With DFT-r2SCAN, we obtain for HfNiP (space group Pnma) a photon-energy span of the hyperbolic band of 0.00 eV, a chroma in the L*a*b* color space of 5, a lightness in CIE L*a*b* colour space of 75, an a* (redness/greenness) of 2, a CIELAB b* of 5 and a smallest principal value of ħω_p of 2.35 eV.

In the lab, PdTe2 (P-3m1) shows a plasma energy of 4.5 eV (roughly, in the basal plane, at a low temperature, from the optical conductivity's spectral weight, on a single crystal). Calculations on trigonal PdTe2 (space group P-3m1) with the bands' velocities (r2SCAN, with PBEsol's spin-orbit correction) yield an intraband plasma energy at the r2SCAN level of 4.96 eV.